Simulation summary

crystal & symmetry & case & experiment & functional & volume per atom [Å³ per atom] \\
\hline
NaScTi2O6 & R-3 & - & - & r2SCAN & 11.4 \\
Na2WCl6 & P21/c & - & - & r2SCAN+rVV10 & 23.3 \\
Pt$_{3}$Ir$_{5}$Os$_{4}$Ta$_{4}$ & P$\bar{4}$2m & - & - & PBE & 15.2 \\
Cr$_{4}$O$_{11}$ & C2/m & - & - & r2SCAN+U & 15.1 \\
K$_{2}$GeTeO$_{6}$ & R3 & - & - & r2SCAN & 14.2 \\
CoKO$_{2}$ & I$\bar{4}$2d & - & CoKO2 (P4/nmm): volume 14.36 Å³/atom (diffraction) & PBE & 15.1 \\
RhZrP & F$\bar{4}$3m & - & - & r2SCAN & 17.6 \\
Al$_{2}$MnTe$_{4}$ & P$\bar{4}$2m & - & - & r2SCAN+rVV10 & 31.3 \\
BiPt$_{3}$La$_{2}$ & P2$_{1}$/m & spin polarization neglected & - & PBE & 24.6 \\
Ti2NbB6 & P6/mmm & - & - & r2SCAN & 8.8 \\
carbon oxysulfide & R3m & - & - & rev-vdW-DF2 & 21.2 \\
Ta$_{3}$Zr$_{7}$N$_{5}$ & Amm2 & - & - & r2SCAN & 14.9 \\
OsCrBa$_{2}$O$_{6}$ & R$\bar{3}$m & - & - & r2SCAN & 13.4 \\
Zn$_{9}$Lu$_{2}$La & R$\bar{3}$m & - & - & r2SCAN & 17.8 \\
MoMnKF$_{6}$ & F$\bar{4}$3m & - & - & PBE & 16.3 \\
Mn$_{2}$KAs$_{2}$ & I4/mmm & - & - & r2SCAN & 22.7 \\